Simulation summary

Formula	Symmetry	System	Functional	Remark	Result	experimental value
chalcopyrite zinc silicon diarsenide	-	Nb substitutional on Zn, 1 in 10	DFT-HSE06	-	lattice constant a 5.655 Å; lattice constant c 10.94 Å; mean distance from the doped site to its 4 nearest neighbours 2.524 Å; change in volume per atom 0.909 %	-
scheelite-type lutetium vanadate	-	Au substitutional on vanadium, 12.5% Au	DFT-HSE06	doubtful: the cell's symmetry or starting geometry may have kept it from a lower structure	lattice constant a 5.011 Å; lattice constant c 11.03 Å; mean distance from the doped site to its 4 nearest neighbours 1.919 Å; change in volume per atom 1.482 %	-
SiO2	P1	V substituting for Si (site 2 of 4), 1 in 16	DFT-PBEsol	-	lattice constant a 4.944 Å; lattice constant b 7.119 Å; lattice constant c 7.157 Å; mean distance from the doped site to its 4 nearest neighbours 1.774 Å; change in volume per atom 1.702 %	-
SrCuO2	Cmcm	-	DFT-r2SCAN	-	lattice constant a 3.595 Å; lattice constant b 16.15 Å; lattice constant c 3.927 Å	a = 3.577, b = 16.342, c = 3.918 Å (orthorhombic zigzag-chain, single crystal, Cmcm setting, on the paper's own axes)
SrV3O7	Pmmn	Fe substituting for V (10-fold site), 8.33% Fe	DFT-HSE06	-	lattice constant a 5.295 Å; lattice constant b 10.35 Å; lattice constant c 5.671 Å; mean distance from the doped site to its nearest neighbour 1.706 Å; change in volume per atom 0.917 %	-
Zn2SeTe	P-4m2	-	DFT-r2SCAN	-	lattice constant a 4.173 Å; lattice constant c 5.872 Å	-
CeMo₆S₈	R3̄, no. 148	-	DFT-PBEsol	-	lattice constant a 8.945 Å; lattice constant c 11.37 Å	-
Zr2Ir2CoNiAl2	P-4m2	-	DFT-r2SCAN	-	lattice constant a 4.399 Å; lattice constant c 6.252 Å	-
HfW2MoSi7As	Amm2	middle pair	DFT-r2SCAN	-	lattice constant a 6.521 Å; lattice constant b 6.526 Å; lattice constant c 16.01 Å; shortest distance between the two As atoms 3.263 Å	-
Hf₂ZrSiC₄	P3m1, no. 156	Al substitutional on Si, 1 in 4	DFT-r2SCAN	-	lattice constant a 3.539 Å; lattice constant c 10.83 Å; mean distance from the doped site to its nearest neighbour 1.985 Å; change in volume per atom 0.452 %	-
Cu₃Sn	P6₃/mmc, no. 194	Hf substitutional on Sn, 1 in 6	DFT-r2SCAN	-	lattice constant a 5.514 Å; lattice constant c 4.266 Å; mean distance from the doped site to its 12 nearest neighbours 2.746 Å; change in volume per atom 0.035 %	-
monoclinic GaTe	C2/m	-	r2SCAN+D3(BJ)	-	lattice constant a 17.74 Å; lattice constant b 4.085 Å; lattice constant c 10.60 Å	a = 17.404, b = 4.077, c = 10.456 Å (on the paper's own axes)